{"compound": "rhombohedral GaBAsSb", "space_group": "R3m", "method": "rev-vdW-DF2", "ΔEf [eV atom⁻¹]": 0.2}
{"compound": "tetragonal ordered Ba0.5Sr0.5TiO3", "space_group": "P4mm", "method": "DFT-r2SCAN", "remark": "doubtful: it includes the strain energy of another functional's geometry", "ΔEf [eV atom⁻¹]": -3.4}
{"compound": "trigonal neodymium oxyselenide", "space_group": "P-3m1", "system": "+2% biaxial strain in the (0001) plane", "method": "DFT-PBE", "remark": "doubtful", "strain energy per atom [meV/atom]": -49.75}
{"compound": "monoclinic ordered Ge0.5Si0.5O2", "space_group": "Pc", "method": "HSE06@PBE", "calculated electronic band gap [eV]": 6.1}
{"compound": "WMoSe4", "system": "sheet, +0.75% uniaxial strain in its plane, at right angles to a shortest lattice vector", "method": "HSEsol", "E_vac − E_VBM [eV]": 5.7}
{"compound": "orthorhombic ordered InAs0.75Sb0.25", "space_group": "Amm2", "system": "-1.5% biaxial strain in the (001) plane", "method": "DFT-HSE06", "remark": "doubtful: the step to a band edge, which was taken from another method's bands, may not hold here", "calculated electronic band gap [eV]": 0.0}
{"compound": "orthorhombic LaTaN2O", "space_group": "Fmmm", "method": "GW (G₀W₀@PBEsol)", "calculated electronic band gap [eV]": 1.4, "experimental value": "LaTaN2O (phase not stated): optical gap = 2.0 eV (powder, diffuse reflectance onset)"}
{"compound": "Al2B2N3Sb", "space_group": "Amm2", "method": "MACE-MPA-0 (machine-learned potential)", "remark": "doubtful: it relaxed to a cell whose proportions differ from the given one's by over 8%", "lowest ω_opt(Γ) (< 0 if imaginary) [cm-1]": 79.31}
{"compound": "monoclinic YScTa2O8", "space_group": "P2", "method": "PBEsol0", "calculated electronic band gap [eV]": 6.5}
{"compound": "orthorhombic Ta3TiC4", "space_group": "Pmmm", "system": "+1.5% uniaxial strain along [010]", "method": "DFT-PBE", "largest C–ligand distance in the first coordination shell [Å]": 2.259, "mean ε_trans [%]": -0.197}
{"compound": "rhombohedral Hf2ZrS6", "space_group": "R-3", "system": "+2% biaxial strain in the (0001) plane", "method": "HSE06@PBE", "calculated electronic band gap [eV]": 1.9}
{"compound": "monoclinic Cr3SnO8", "space_group": "C2/m", "system": "at 6 GPa", "method": "MACE-MPA-0 (machine-learned potential)", "average volume per atom [Å3/atom]": 10}
{"compound": "tetragonal GST124", "space_group": "I-4m2", "method": "PET-OMAD-S (machine-learned potential)", "remark": "doubtful: it includes the strain energy of another functional's geometry", "ΔE relative to R3m [meV/atom]": 107.1}
{"compound": "niobium", "system": "at 12 GPa", "method": "MACE-MPA-0 (machine-learned potential)", "average volume per atom [Å3/atom]": 17, "experimental value": "Nb (Im-3m) at ambient pressure: volume = 17.98 Å³/atom (diffraction)"}
{"compound": "hexagonal ordered Cd0.8Hg0.2S", "space_group": "P63mc", "method": "HSE06@PBE", "calculated electronic band gap [eV]": 1.6}
{"compound": "rhombohedral BiAlO3", "space_group": "R3c", "system": "-1.5% biaxial strain in the (0001) plane", "method": "DFT-r2SCAN", "average volume per atom [Å3/atom]": 11}
{"compound": "cubic Bi2RuAlO6", "space_group": "Fm-3m", "system": "at 8 GPa", "method": "DFT-PBEsol", "remark": "doubtful", "largest single-site spin moment (m_max) [Bohr magnetons]": 0.372}
{"compound": "monoclinic ordered W0.75Mo0.25", "space_group": "P2/m", "system": "-2.4% biaxial strain in the (100) plane", "method": "DFT-PBE", "largest W–ligand distance in the first coordination shell [Å]": 2.817, "strain along the (100) plane normal [%]": 2.172}
{"compound": "rhombohedral Bi8Te9", "space_group": "R-3m", "system": "+0.75% uniaxial strain along [11-20]", "method": "GFN1-xTB (tight binding)", "average volume per atom [Å3/atom]": 31, "experimental value": "unstrained Bi8Te9 (R-3m): volume = 34.02 Å³/atom (diffraction)"}
{"compound": "rhombohedral TiWC2", "space_group": "R-3m", "method": "DFT (LDA)", "lowest ω_opt(Γ) (< 0 if imaginary) [cm-1]": 135.4}
{"compound": "monoclinic thorium titanate", "space_group": "C2/m", "system": "+3% uniaxial strain along [001]", "method": "DFT-PBEsol", "lowest ω_opt(Γ) (< 0 if imaginary) [cm-1]": 112.3}
{"compound": "α-rhombohedral boron", "system": "-2.4% biaxial strain in the (10-10) plane", "method": "PET-MAD-S 1.6 (machine-learned potential)", "strain energy per atom [meV/atom]": 13.04, "mean in-plane stress (negative in compression) [GPa]": -12.53}
{"compound": "tetragonal K2OsCl5Br", "space_group": "I4mm", "system": "-1.5% biaxial strain in the (001) plane", "method": "DFT-PBE", "average volume per atom [Å3/atom]": 28}
{"compound": "trigonal LiCrOS", "space_group": "P3m1", "method": "DFT-r2SCAN", "remark": "not the ground state; doubtful: it includes the strain energy of another functional's geometry", "ΔEf [eV atom⁻¹]": -1.6}
{"compound": "rhombohedral CuAsF4", "space_group": "R-3m", "system": "on the lattice of CuSbF4", "method": "DFT-r2SCAN", "average nearest-neighbor distance [Å]": 2.133, "avg. NN distance at the As site (8 neighbors) [Å]": 2.286}
{"compound": "Nb2Co2CuAg", "space_group": "Pmma", "system": "+4.5% shear strain between [100] and [010]", "method": "DFT-PBEsol", "total magnetic moment per atom [μ_B/atom]": 0.2}
{"compound": "trigonal SnSi5", "space_group": "P3m1", "system": "+1.2% shear strain between [0001] and [11-20]", "method": "DFT-PBEsol", "remark": "without LO-TO splitting", "ω_max(Γ) [cm-1]": 481}
{"compound": "alpha-quartz silica", "space_group": "P3121", "method": "HSE06@PBE", "calculated electronic band gap [eV]": 7.8, "experimental value": "band gap = 9.0 eV (quartz, approximate)"}
{"compound": "cubic Li6MnCl8", "space_group": "Fm-3m", "method": "HSEsol", "largest single-site spin moment (m_max) [Bohr magnetons]": 4.545}
{"compound": "indium arsenide", "system": "+1.5% uniaxial strain along [111]", "method": "DFT-PBEsol", "strain energy per atom [meV/atom]": 1.632, "uniaxial stress (tension positive) [GPa]": 1.288}
{"compound": "alpha-NaH2N", "space_group": "Fddd", "system": "+3% uniaxial strain along [001]", "method": "mBJ", "me* [mₑ]": 0.63}
{"compound": "V2W5N7", "space_group": "Amm2", "system": "+4.5% shear strain between [010] and [001]", "method": "DFT-PBE", "average nearest-neighbor distance [Å]": 2.142, "d_min(V–first shell) [Å]": 2.127, "largest V–ligand distance in the first coordination shell [Å]": 2.175}